With DFT-PBEsol, we obtain for a neutral Ge vacancy (site 2 of 6) in Ge3Si2C in Cm (36-atom cell) a density of electronic states g(E) within roughly 0.4 eV on either side of the Fermi level of 0.154 states/eV per atom. Calculations on a neutral vacancy on the H sublattice (V_H) (site 2 of 2) in hexagonal H4NF (36-atom cell, from the pure elements) with SevenNet-0 (machine-learned potential) yield a defect formation enthalpy ΔH_f of 3.00 eV. Calculations on marcasite-type RuSb2 in Pnnm with DFT-PBEsol yield a lattice parameter a of 5.955 Å, a unit cell dimension b of 6.663 Å and a unit-cell parameter c of 3.175 Å. In the lab, it shows a = 5.951, b = 6.674, c = 3.179 Å (diffraction, on the paper's own axes). With rVV10, we obtain for a 2D slab of 3R-MoSSe (3 layers) a cleavage energy of 0.55 J m⁻². With DFT-PBE, we obtain for Cs2Ga2Te3S in P1 a crystallographic density D_x of 4.102 g/cm³, an average distance from each atom to its closest neighbor of 2.825 Å, a lattice parameter a of 6.592 Å, a unit cell dimension b of 7.769 Å, a unit-cell parameter c of 7.878 Å and an average distance d_avg from S to the 2 nearest atoms of 2.333 Å. With TPSS, we obtain for P substituting for S (next to 3 Mo) in TiMoS4 in P-6m2 (1 in 16) (remark: doubtful: it includes the strain energy of another functional's geometry) a substitution energy E_sub of 1.57 eV. With DFT-PBEsol, we obtain for CsCl-type ScRu a lattice parameter a of 3.167 Å, a crystallographic density D_x of 7.635 g/cm³, an average distance from each atom to its closest neighbor of 2.743 Å and an average distance d_avg from Ru to the 8 nearest atoms of 2.743 Å. In the lab, it shows a = 3.203 Å (experimental lattice constant quoted from earlier work) and a density of 7.4 g/cm³ (B2). With DFT-PBE, we obtain for a neutral vacancy on the Si sublattice (V_Si) (site 2 of 4) in ordered Si0.5Ge0.5 in P3m1 (32-atom cell, Si-rich) (remark: doubtful) a defect formation enthalpy ΔH_f of 2.31 eV. With DFT-r2SCAN, we obtain for N replacing O (N_O) (2-fold site) in Al2H3P3O9 in P63/m (1 in 18) (remark: doubtful: it includes the strain energy of another functional's geometry) a substitution energy E_sub of 5.22 eV. Calculations on a film, in (110) orientation, of WGeSi (about 14 Å thick, with Sn for the outermost Ge) with DFT-PBE yield a Fermi-level density of states of 0.687 states/eV per atom. With DFT-PBEsol, we obtain for TaWSi4 in Cmmm an E_f of -0.48 eV/atom. With PET-MAD-S 1.6 (machine-learned potential), we obtain for the (010) surface of Sc3AlN4 in C2/m (6.2 Å film) an E_surf of 2.68 J m⁻². With DFT-PBEsol, we obtain for the (001) surface of rock-salt YSb in Fm-3m (15.3 Å film) a work function of 4.23 eV. Calculations on a (010)-oriented ordered RuP0.5As0.5 surface in Pmc21 (13.0 Å film) with DFT-PBEsol yield a work function of 4.05 eV. With PBE+D3(BJ), we obtain for a 2D slab of WMo2SnTe8 in Pm (2 layers) a density of electronic states g(E) within roughly 0.2 eV on either side of the Fermi level of 0.474 states/eV per atom. Calculations on Fe2Co2PdPtNi2 in R3m with MACE-MPA-0 (machine-learned potential) yield an E_f of 0.02 eV/atom. Calculations on a 2D slab of SnSb2Te4 in R-3m (1 layer) with DFT (LDA) yield an E_f of -0.13 eV/atom. With mBJ, we obtain for ordered ZrSn0.5Ge0.5SiN4 in Pm (remark: doubtful) a directional harmonic mean hole mass ⟨1/m_h*⟩⁻¹ of 1.979 m₀. Calculations on MgAl2S4 in Fd-3m with RPBE yield a V/N of 19.8 Å^3/atom. Measurements on MgAl2S4 (Pnma) find a volume of 19.10 Å³/atom (diffraction). Calculations on a (001)-oriented Ti2Ag surface in I4/mmm (17.8 Å film) with LDA (VWN) (remark: doubtful: it includes the strain energy of another functional's geometry) yield an E_surf of 3.06 J m⁻². With DFT (LDA), we obtain for a 2D slab of BiSbSeTe2 (remark: doubtful) a VBM depth below vacuum of 5.34 eV. Calculations on Y3InGa2N6 in Cm with DFT-PBEsol yield a CBM effective mass of 0.17 m₀. With DFT-PBEsol, we obtain for the (100) surface of SrAuSi3 in I4mm (4.4 Å film) a work function of 4.15 eV. Calculations on the (010) surface of γ-Y2Si2O7 in P21/c (10.8 Å film) with HSE06@PBE yield an E_vac − E_CBM of 1.86 eV.